First-principles data

[GGA-PBEsol] monoclinic hafnium oxide, at 2 GPa: computed E_g^dir = 4.079 eV; vs experimental value: HfO2 (monoclinic, P21/c) at ambient pressure: smallest direct gap 5.61 eV (powder, 300 K, diffuse reflectance)
[HISS] Cd6S2Te3Se in P1, no. 1, same cell size and shape as Hg6S2Te3Se: computed E_g^dir = 1.853 eV
[r²SCAN] KHI2 in I4/mcm, no. 140, ε_biax = -1.5% in the (001) plane: computed E_g^dir = 4.272 eV
[HSE] PtSnS in Pca21: computed E_g^dir = 1.226 eV, harmonic mean of the directional hole effective masses = 0.492 m₀
[HSE] Ba2CdTe2F2 in P-4m2: computed E_g^dir = 2.567 eV
[DD-r2SCANH] strontium carbide (SrC2) in C2/m, no. 12: computed E_g^dir = 5.036 eV
[HISS] Al4CO4 in I-4: computed E_g^dir = 5.822 eV, harmonic mean of the directional hole effective masses = 4.957 m₀, shear modulus (VRH average) = 72.67 GPa, Young's modulus E in the Hill approximation = 186.0 GPa, elastic constant C11 = 203.0 GPa, elastic constant C12 = 100.3 GPa
[SCAN] Zn3BeTe4 in R3m, no. 160: computed E_g^dir = 1.912 eV
[GW (G0W0 from HSE06)] Au2GeS3 in Cc, no. 9: computed E_g^dir = 1.119 eV
[PBEsol0] orthorhombic antimony trisulfide: computed E_g^dir = 2.720 eV; vs experimental value: smallest direct gap 1.72 eV (single crystal, direct, optical absorption)
[optPBE-vdW] davemaoite (calcium metasilicate) in Pm-3m, no. 221, ε_biax = +1.5% in the (110) plane: computed E_g^dir = 4.142 eV
[HSE] ordered Hf0.2Ti0.8S2 in C2/m, no. 12, (001) plane strained biaxially by +1.6%, remaining dimensions unchanged: computed E_g^dir = 1.101 eV